Computed values

According to GGA-PBEsol, SnCdSSe (R3m) has a formation energy per atom of -0.3 eV/atom.
According to vdW-DF-cx, NbSbBr (P3m1, no. 156) ((0001) biaxial strain, ε∥ = +1%, ε⊥ = 0) has an electronic density of states near the Fermi level (within about 0.2 eV) of 0.800 states/eV per atom, a ⟨vF⟩ of 3.189 10⁵ m/s, an E_strain of 2.612 meV atom⁻¹ and a mean biaxial stress (tension positive) of 1.477 GPa.
At the GGA-PBEsol level, InAlN₂ (P3m1, no. 156) (remark: without LO-TO splitting) shows a top zone-centre optical mode of 707 cm-1.
According to GGA-PBEsol, Si₅C₃Ge₂ (I-4m2, no. 119) (+1.6% biaxial strain parallel to (001)) has a strain perpendicular to the (001) plane of -1.617 %.
According to r²SCAN, Ge₂Bi₂Te₅ (Cm, no. 8) (uniaxially strained by +2.25% along [100], zero transverse strain) has a mean NN distance of 2.852 Å, a distance from bismuth to the closest atom in its first coordination shell of 2.930 Å and a maximum distance from Bi to its first-shell neighbors of 3.506 Å.
At the LAK level, HfWO₅ (I4mm, no. 107) (at a pressure of 6 GPa) (remark: doubtful) shows an orientationally averaged effective hole mass (harmonic average) of 1.624 m_0.
According to rSCAN, C15 HfNi₂ has an atomic volume of 13 Å³ per atom. In experiments on HfNi2 (Fd-3m), the volume is 13.72 Å³/atom (diffraction).
According to GGA-PBE, zinc-blende FeN (+1% biaxial strain parallel to (001)) has an electronic density of states near the Fermi level (within about 0.2 eV) of 0.661 states/eV per atom, a ⟨vF⟩ of 3.608 10⁵ m/s, an E_strain of 1.415 meV atom⁻¹ and a mean biaxial stress (tension positive) of 2.488 GPa.
At the GGA-PBEsol level, cubic SrTiO₃ (at a pressure of 4 GPa) shows a lowest Γ-point phonon frequency excluding acoustic modes (imaginary reported as negative) of 51.05 cm-1, an average ε∞ of 6.269, a n∞ (orientational average) of 2.504 and an extraordinary minus ordinary refractive index of 0.000. When SrTiO3 (Pm-3m) at ambient pressure is measured, the refractive index is 2.49. When SrTiO3 (perovskite, Pm-3m) at ambient pressure is measured, the electronic permittivity is 5.2. When SrTiO3 (phase not stated) at ambient pressure is measured, the size of the birefringence is 0.001 (single crystal, 99% 18O-substituted, ferroelectric, approximate low-temperature maximum, zero field, rotating analyzer).
According to PET-OMat-S (machine-learned potential), Hf₅Co₄Ni (P4/mmm, no. 123) ((001) biaxial strain, ε∥ = +3%, ε⊥ = 0) has an E_strain of 27.36 meV atom⁻¹ and a mean biaxial stress (tension positive) of 8.872 GPa.
At the GGA-PBEsol level, NiAs-type VS shows a ρ of 5.403 g/cm³, a mean NN distance of 2.353 Å, an a of 3.119 Å, a c lattice constant of 6.054 Å and a ⟨d⟩ from the V site to its 6 NNs of 2.353 Å. In experiments on it, the density is 4.89 g/cm³ (hexagonal, theoretical density) and a = 3.33, c = 5.82 Å (NiAs type).
At the PET-OMAD-S (machine-learned potential) level, GeSi₅ (P3m1, no. 156) (at a pressure of 3 GPa) shows an atomic volume of 20 Å³ per atom.
At the GGA-PBEsol level, Ge₅C₇ (Cm, no. 8) (at a pressure of 6 GPa) shows a theoretical bandgap energy of 0.0 eV.
According to r²SCAN+rVV10, CoPdNi₂Ge₄ (Pm, no. 6) (-1.2% biaxial strain parallel to (001)) has an electronic density of states near the Fermi level (within about 0.2 eV) of 0.304 states/eV per atom.
According to MACE-MPA-0+D3(BJ) (machine-learned potential), HfTi₃O₈ (Cm, no. 8) ((100) biaxial strain, ε∥ = -1.5%, ε⊥ = 0) has an E_strain of 6.808 meV atom⁻¹ and a mean biaxial stress (tension positive) of -5.907 GPa.
At the PET-MAD-S 1.6 (machine-learned potential) level, CsLaS₂ (R-3m, no. 166) (strained +4.5% in shear between [0001] and [1-100]) shows an E_strain of 4.929 meV atom⁻¹ and a shear stress of 1.105 GPa.
At the PBEsol+D3(BJ) level, CdZnS₂ (P-4m2, no. 115) shows a formation energy per atom of -0.8 eV/atom.
According to r²SCAN, hcp La has an atomic volume of 38 Å³ per atom. Experimentally, La (Fm-3m) has a volume of 37.03 Å³/atom (diffraction).
At the SevenNet-l3i5 (machine-learned potential) level, MgCd₄O₅ (P6₃mc, no. 186) shows an arithmetic mean of the Voigt and Reuss shear moduli of 22.04 GPa, a Hill-averaged Young's modulus of 61.53 GPa, a second-order elastic constant C11 of 126.2 GPa, a second-order elastic constant C12 of 82.45 GPa, a second-order elastic constant C13 of 82.98 GPa and a second-order elastic constant C33 of 142.2 GPa.
According to PBE+D3(BJ), W₄S₇Se (Pm, no. 6) (uniaxial strain ε = +0.5% along [010]) has a maximum distance from Se to its first-shell neighbors of 2.529 Å and an average lateral strain of -0.085 %.
According to GGA-PBEsol, sapphire (Al₂O₃) (at a pressure of 6 GPa) has a volume strain εV of -2.310 %.
According to PET-MAD-S 1.6 (machine-learned potential), AgAlSSe (R3m, no. 160) (remark: without LO-TO splitting) has a top zone-centre optical mode of 541 cm-1.
According to HSE03, BAs (Fmm2, no. 42) has a theoretical bandgap energy of 0.3 eV. In the lab, BAs (zincblende, F-43m) shows a band gap of 1.82 eV.
According to GGA-PBE, Fe₅Co₂Ni₃ (P4/mmm, no. 123) has a theoretical bandgap energy of 0.0 eV.